Hf4SnZr3 in Pmm2, -1% uniaxial strain along [010] / PBEsol / D(E) averaged from about 0.2 eV below to about 0.2 eV above EF 0.890 states/eV per atom / total energy per atom referenced to zero strain 0.844 meV/atom / σ (uniaxial, tension positive) -1.501 GPa
CoPt2Cu in Pmmm / PBEsol / D(E) averaged from about 0.2 eV below to about 0.2 eV above EF 0.923 states/eV per atom / avg. Fermi velocity vF 3.334 10⁵ m/s / spin polarization ratio near the Fermi energy -58.68 % / maximum site-projected spin moment 2.045 μB
ThPd in Pnma, +1% biaxial strain in the (001) plane / PBEsol / D(E) averaged from about 0.2 eV below to about 0.2 eV above EF 0.856 states/eV per atom / total energy per atom referenced to zero strain 1.132 meV/atom / average in-plane stress (tensile positive) 0.792 GPa
PdPtSi2 in Pmn2_1, -1.5% uniaxial strain along [100] / PBE / D(E) averaged from about 0.2 eV below to about 0.2 eV above EF 0.286 states/eV per atom / total energy per atom referenced to zero strain 0.949 meV/atom / σ (uniaxial, tension positive) -1.309 GPa
CrHfN4Zr2 in C2/m / PBEsol / D(E) averaged from about 0.2 eV below to about 0.2 eV above EF 0.323 states/eV per atom / spin polarization ratio near the Fermi energy -38.95 % / maximum site-projected spin moment 1.290 μB
Co3NiFe4 in Im-3m, -1.5% uniaxial strain along [001] / PBE / D(E) averaged from about 0.2 eV below to about 0.2 eV above EF 1.041 states/eV per atom / spin polarization ratio near the Fermi energy -70.83 % / maximum site-projected spin moment 2.774 μB / total energy per atom referenced to zero strain 0.355 meV/atom / σ (uniaxial, tension positive) -0.851 GPa
Mn3Sn in P63/mmc, spins alternating (0001) planes / RPBE / D(E) averaged from about 0.2 eV below to about 0.2 eV above EF 0.688 states/eV per atom / maximum site-projected spin moment 2.077 μB; vs experiment: Mn3Sn (hexagonal, AB-stacked breathing kagome, P63/mmc): ordered moment = 3 μB (for Mn, neutron diffraction)
NbO3Sr in Imma / PBE / D(E) averaged from about 0.2 eV below to about 0.2 eV above EF 0.272 states/eV per atom
CN2Nb2Ti in P-3m1 / PBE / D(E) averaged from about 0.2 eV below to about 0.2 eV above EF 0.440 states/eV per atom / intraband plasma frequency ωp (isotropic average) 7.321 eV / Drude plasma frequency for light polarized in the basal plane 7.372 eV / Drude ħω_p (c-axis component) 7.218 eV / direction-averaged resistivity scaling figure of merit (ρ0λ) 6.712 10⁻¹⁶ Ω m² / resistivity–mean free path product in the basal plane 6.633 10⁻¹⁶ Ω m²
MoRu2W3 in Amm2, at 16 GPa / SCAN / D(E) averaged from about 0.2 eV below to about 0.2 eV above EF 0.721 states/eV per atom
CeLaRu4 in F-43m, at 16 GPa / MS2 (remark: doubtful) / D(E) averaged from about 0.2 eV below to about 0.2 eV above EF 0.805 states/eV per atom
LaSi2Zn3 in P6/mmm / PBE / D(E) averaged from about 0.2 eV below to about 0.2 eV above EF 0.455 states/eV per atom / polycrystalline shear modulus in the Voigt-Reuss-Hill approximation 37.07 GPa / VRH-averaged elastic modulus E 95.67 GPa / C11 120.8 GPa / C12 43.06 GPa / C13 52.93 GPa
TiSeTe, sheet / PBE / D(E) averaged from about 0.2 eV below to about 0.2 eV above EF 0.421 states/eV per atom
BiInPt6 in P4/mmm, +0.75% uniaxial strain along [001] / PBE / D(E) averaged from about 0.2 eV below to about 0.2 eV above EF 0.435 states/eV per atom / total energy per atom referenced to zero strain 0.237 meV/atom / σ (uniaxial, tension positive) 0.741 GPa
Cr3Ga in Pm-3n / r2SCAN / D(E) averaged from about 0.2 eV below to about 0.2 eV above EF 0.677 states/eV per atom
iridium monosilicide in Pm-3m / PBE / D(E) averaged from about 0.2 eV below to about 0.2 eV above EF 1.188 states/eV per atom
GdNi2Si2 in I4/mmm / r²SCAN+rVV10 / D(E) averaged from about 0.2 eV below to about 0.2 eV above EF 0.613 states/eV per atom / spin polarization ratio near the Fermi energy -17.63 % / maximum site-projected spin moment 6.825 μB
vanadium(IV) selenide, 2D sheet / PBE (remark: doubtful) / D(E) averaged from about 0.2 eV below to about 0.2 eV above EF 0.517 states/eV per atom / spin polarization ratio near the Fermi energy -11.72 % / maximum site-projected spin moment 0.614 μB
Cd4SSeTe2 in Pm / LDA / D(E) averaged from about 0.2 eV below to about 0.2 eV above EF 0.263 states/eV per atom
hcp Re in P63/mmc / LDA / D(E) averaged from about 0.2 eV below to about 0.2 eV above EF 0.771 states/eV per atom
collapsed tetragonal calcium iron arsenide, -2.4% biaxial strain in the (110) plane / LDA (VWN) / D(E) averaged from about 0.2 eV below to about 0.2 eV above EF 0.481 states/eV per atom
Co3GeNiSi3 in R3, at 7.5 GPa / PBEsol / D(E) averaged from about 0.2 eV below to about 0.2 eV above EF 0.379 states/eV per atom
Si2CGe in Pm, at 3 GPa / PBEsol / D(E) averaged from about 0.2 eV below to about 0.2 eV above EF 0.078 states/eV per atom
Co3PtSi4 in R3 / LAK / D(E) averaged from about 0.2 eV below to about 0.2 eV above EF 0.431 states/eV per atom